{"formula": "NbTaN2", "sg": "P3m1", "xc": "SevenNet-0 (machine-learned potential)", "atomic volume [Å3/atom]": 13.3}
{"formula": "SnSi4C2Ge3", "sg": "Cm", "case": "+1% uniaxial deformation along [001]", "xc": "PBEsol", "atomic volume [Å3/atom]": 17.3}
{"formula": "SnGe", "sg": "P3m1", "case": "-2.4% uniaxial deformation along [0001]", "xc": "GFN1-xTB (tight binding)", "atomic volume [Å3/atom]": 28.4}
{"formula": "TmCo4Ge2", "sg": "P42/mnm", "xc": "PBE", "atomic volume [Å3/atom]": 13.7}
{"formula": "Hf3CaSr2O9", "sg": "P4/mmm", "case": "4.5 GPa", "xc": "MACE-MPA-0 (machine-learned potential)", "atomic volume [Å3/atom]": 13.7}
{"formula": "PdPtSi2", "sg": "Pmn21", "xc": "r2SCAN", "atomic volume [Å3/atom]": 14.9}
{"formula": "Cu2S", "sg": "Pn-3m", "case": "+1.5% biaxial strain in the (001) plane", "xc": "PBEsol", "atomic volume [Å3/atom]": 19.5, "experiment": "unstrained Cu2S (P43212): volume = 15.02 Å³/atom (diffraction)"}
{"formula": "AgSb2GaSe5", "sg": "P3m1", "xc": "optB88-vdW", "atomic volume [Å3/atom]": 25.2}
{"formula": "HfSSe", "sg": "P3m1", "xc": "optB88-vdW", "atomic volume [Å3/atom]": 24.0}
{"formula": "AlMoN", "sg": "P4/nmm", "xc": "PET-MAD-S 1.6 (machine-learned potential)", "atomic volume [Å3/atom]": 12.4}
{"formula": "monoclinic NbAlO4", "sg": "C2/m", "case": "+1.5% equibiaxial strain in (100)", "xc": "PET-OMAD-S (machine-learned potential)", "atomic volume [Å3/atom]": 12.0}
{"formula": "HfSiO4", "sg": "P21", "case": "-3% equibiaxial strain in (001)", "xc": "MACE-MPA-0 (machine-learned potential)", "atomic volume [Å3/atom]": 19.4, "experiment": "unstrained HfSiO4 (I41/amd): volume = 10.73 Å³/atom (diffraction)"}
{"formula": "Ni2AgSn", "sg": "Fm-3m", "xc": "MACE-MPA-0 (machine-learned potential)", "atomic volume [Å3/atom]": 14.7}
{"formula": "AlSrLiF6", "sg": "P-31c", "xc": "PBE", "atomic volume [Å3/atom]": 13.2}
{"formula": "TiSi2O6", "sg": "C2", "xc": "rigid-ion Morse (force field)", "atomic volume [Å3/atom]": 14.4}
{"formula": "L12 Ni3Pd", "sg": "Pm-3m", "case": "no spin", "xc": "r2SCAN", "atomic volume [Å3/atom]": 11.6}
{"formula": "CdB4Ga", "sg": "Pmmm", "xc": "PET-MAD-S 1.6 (machine-learned potential)", "atomic volume [Å3/atom]": 10.5}
{"formula": "YNaGe2O6", "sg": "P4/mmm", "case": "8 GPa", "xc": "PBEsol", "atomic volume [Å3/atom]": 10.1}
{"formula": "cubic diamond (C)", "case": "+1.5% equibiaxial strain in (001)", "xc": "r2SCAN+D3(BJ)-ATM", "atomic volume [Å3/atom]": 5.8, "experiment": "unstrained C (Fd-3m): volume = 5.67 Å³/atom (303 K, diffraction)"}
{"formula": "fcc Zr", "xc": "PBE", "atomic volume [Å3/atom]": 23.2, "experiment": "Zr (Im-3m): volume = 23.72 Å³/atom (diffraction)"}
{"formula": "HfZr2WF12", "sg": "R-3m", "case": "-0.75% uniaxial strain along [1-100]", "xc": "LDA", "atomic volume [Å3/atom]": 16.4}
{"formula": "skippenite (Bi2Se2Te)", "sg": "R-3m", "case": "-0.8% uniaxial strain along [11-20]", "xc": "PET-MAD-S 1.6+D3(BJ) (machine-learned potential)", "atomic volume [Å3/atom]": 30.6, "experiment": "unstrained Bi2Se2Te (R-3m): volume = 29.43 Å³/atom (diffraction)"}
{"formula": "Heusler SnFe2Ti", "sg": "Fm-3m", "case": "+0.5% equibiaxial strain in (001)", "xc": "LAK", "atomic volume [Å3/atom]": 14.1, "experiment": "unstrained SnFe2Ti (Fm-3m): volume = 13.96 Å³/atom (diffraction)"}
{"formula": "Zr2LaKO6", "sg": "I-42m", "case": "+1.5% equibiaxial strain in (100)", "xc": "PBEsol", "atomic volume [Å3/atom]": 13.9}
{"formula": "Ge2Ga2Se5", "sg": "P-3m1", "xc": "LDA", "atomic volume [Å3/atom]": 20.8}
{"formula": "ScB2As3", "sg": "P-3m1", "xc": "PBE+D3(BJ)", "atomic volume [Å3/atom]": 15.7}
{"formula": "Fe3TlO6", "sg": "P2/c", "xc": "PBE+U", "atomic volume [Å3/atom]": 13.1}
{"formula": "Hf2NbNiSi4", "sg": "Pm", "xc": "PET-OMat-S (machine-learned potential)", "atomic volume [Å3/atom]": 16.0}
{"formula": "PtCu3", "sg": "C2/m", "xc": "PBEsol", "atomic volume [Å3/atom]": 12.4}
{"formula": "Co8Si3Ge", "sg": "Pm", "case": "collinear AFM, moments changing sign from one (010) plane to the next", "xc": "PBE", "atomic volume [Å3/atom]": 10.8}
{"formula": "InCuO2", "sg": "P4mm", "xc": "PBE", "atomic volume [Å3/atom]": 13.2, "experiment": "InCuO2 (R-3m): volume = 13.60 Å³/atom (diffraction)"}
{"formula": "Ti3Pt3GeSi2", "sg": "P-62m", "case": "-1% biaxial strain in the (0001) plane", "xc": "PET-OMat-S (machine-learned potential)", "atomic volume [Å3/atom]": 15.3}